Computed values

| Compound | Space group | Case | Functional | Remark | Result | experiment |
|---|---|---|---|---|---|---|
| CsBr2 | C2/m, #12 | - | r2SCAN | - | lowest zone-center optical phonon frequency (negative if imaginary) 16.86 1/cm; mean electronic dielectric constant ε∞ 3.435; n_avg (long-wavelength limit, mean over directions) 1.853 | - |
| CuAlCOCl4 | P-1, #2 | ε_[100] = -1%, uniaxial | PET-OMat-S+D3(BJ) (machine-learned potential) | without LO-TO splitting | highest optical phonon frequency at Γ 2123 1/cm | - |
| LiCuAl2Se4 | I-4 | - | HSE06 | - | theoretical minimum direct band gap 2.994 eV | - |
| LaPt2CuSi2 | P-3m1, #164 | - | MACE-MPA-0 (machine-learned potential) | - | lowest zone-center optical phonon frequency (negative if imaginary) 60.05 1/cm | - |
| Zr2Ag3 | P4/nmm, #129 | (100) plane strained biaxially by -2% | r2SCAN | without LO-TO splitting | highest optical phonon frequency at Γ 220 1/cm | - |
| LiCa2AgI6 | R3, #146 | - | PBEsol | - | second-order elastic constant C33 34.75 GPa; second-order elastic constant C44 8.78 GPa; ν (Hill average) 0.348; longitudinal wave velocity of the polycrystalline aggregate 2.704 km s⁻¹; transverse elastic wave velocity in the polycrystal 1.304 km s⁻¹; θD^el 134.2 K | - |
| BaGa3Cd | I4mm, #107 | - | PBEsol | - | lowest zone-center optical phonon frequency (negative if imaginary) 49.09 1/cm | - |
| Cd2GeSe4 | I-4 | - | HSE06 | - | ΔEf -0.57 eV per atom | - |
| MgMoN2 | P63/mmc | +4.5% biaxial strain in the (10-10) plane, other dimensions held | r2SCAN+D3(BJ) | - | static dielectric constant 17.7 | - |
| HfZrNbTe6 | P3m1 | - | rVV10 | - | lowest zone-center optical phonon frequency (negative if imaginary) 20.41 1/cm | - |
| W2CrSe4Te2 | P3m1 | -2.4% uniaxial strain along [0001] | r2SCAN+rVV10 | not the ground state; doubtful | strain energy 1.933 meV per atom; uniaxial tensile stress (negative in compression) -1.240 GPa | - |
| TaInSe2 | P-6m2 | - | HSE06 | - | near-Fermi-level density of states (DOS, window half-width ≈ 0.2 eV) 0.353 states/eV per atom; average Fermi velocity 5.833 10⁵ m/s | - |
| Tl2SnCd2Te4 | C2/m, #12 | constrained to the Tl2SnZn2Te4 lattice | r2SCAN | - | lowest zone-center optical phonon frequency (negative if imaginary) 30.47 1/cm | - |
| BaNi3 | R-3m, #166 | - | RPA@r2SCAN | doubtful: it includes the strain energy of another functional's geometry | ΔEf 0.06 eV per atom | - |
| omega-Ta | - | - | HSE03 | - | lowest zone-center optical phonon frequency (negative if imaginary) -94.48 1/cm | - |
| ZrNbRuC | P-6m2, #187 | - | HSE06 | - | ΔEf -0.52 eV per atom | - |
| YZrNb2Ge2 | P4mm, #99 | - | PBEsol+DMFT | - | maximum long-time d-shell magnetic moment in the paramagnetic phase 0.055 Bohr magnetons; max. instantaneous d moment 1.723 Bohr magnetons; quasiparticle mass renormalisation 1.050 | - |
| BaZnSn | C2/m, #12 | - | r2SCAN+SOC | - | atomic volume 29.1 Å³/atom | BaZnSn (P63/mmc): volume = 31.37 Å³/atom (diffraction) |
| SrO | P63/mmc | - | r2SCAN | - | maximum zone-centre vibrational frequency of the computational cell 479.9 1/cm | - |
| MgLuNO | P4/mmm, #123 | - | r2SCAN+rVV10 | - | direction-averaged hole mass mh (harmonic mean) 0.298 m_0 | - |
| Ga2Te5 | I4/m, #87 | ε_[100] = +0.75%, uniaxial | LDA | - | theoretical minimum direct band gap 0.752 eV | Ga2Te5 (I4/m): smallest direct gap = 1.36 eV (film, optical absorption corrected for scattering) |
| SnHg4Se5 | I-4, #82 | - | r2SCAN | - | electron band mass 1.02 m_0 | - |
| NbW2C2N | Amm2, #38 | - | PET-OMat-S (machine-learned potential) | - | atomic volume 10.8 Å³/atom | - |
| TiRu2MoN4 | P3m1, #156 | - | HSEsol | - | atomic volume 9.7 Å³/atom | - |
| CsRbLi2Br3Cl | Amm2 | - | r2SCAN | - | theoretical energy gap 5.13 eV | - |
| Y2RuNiZn | Imm2, #44 | - | optB88-vdW | - | near-Fermi-level density of states (DOS, window half-width ≈ 0.2 eV) 0.668 states/eV per atom | - |
| TaMoNb4W6 | I4/mmm, #139 | - | PBEsol | - | longitudinal wave velocity of the polycrystalline aggregate 5.188 km s⁻¹; transverse elastic wave velocity in the polycrystal 2.650 km s⁻¹; θD^el 348.4 K | - |
| NiCuIn | Imma, #74 | constrained to the NiAuIn lattice | r2SCAN | - | magnetic moment 0.00 μ_B/atom | - |
| ordered Cd0.5Hg0.5S | I-42d, #122 | (100) plane strained biaxially by +0.5% | PBEsol | - | theoretical minimum direct band gap 0.185 eV | - |
| HfGeO4 | I41/amd | - | PBEsol | - | θD^el 508.2 K | - |
| LaCo2Ga2B | P4/mmm | +2.25% shear strain between [100] and [001] | r2SCAN | - | mean nearest-neighbour (NN) spacing 2.283 angstrom; shortest Co–neighbor distance in the first coordination shell 2.004 angstrom; largest Co–ligand distance in the first coordination shell 2.004 angstrom | - |
| AgHg2GaSe2S2 | Cm, #8 | - | r2SCAN | - | lowest zone-center optical phonon frequency (negative if imaginary) 18.59 1/cm | - |